Benchmark for NaLuP2S6 (P-1)

### Volume
| source | value | notes |
|---|---|---|
| DFT-r2SCAN | 22.26 Å³/atom | calculated |
| lab | 21.83 Å³/atom | 298 K, diffraction |